Calculated properties

compound & symmetry & experimental value & method & result \\
\hline
La3 S4 & I$\bar{4}$3d & - & phonons alone in PBEsol, at 300 K & 300 K mean free path of conduction electrons 1.2 nm \\
As3 Cs1 O8 & P$\bar{3}$ & As3 Cs1 O8 (C2/c): volume 14.53 Å³/atom (293 K, diffraction) & HSE & volume 16.1 Å3/atom \\
La2 O6 S1(101) slab & C2/c & - & r2SCAN+rVV10 & surface energy γ 0.86 J m⁻² \\
Au6 Sn1 Zn8 & R$\bar{3}$ & - & r²SCAN & ΔE$_{f}$ -0.17 eV atom⁻¹ \\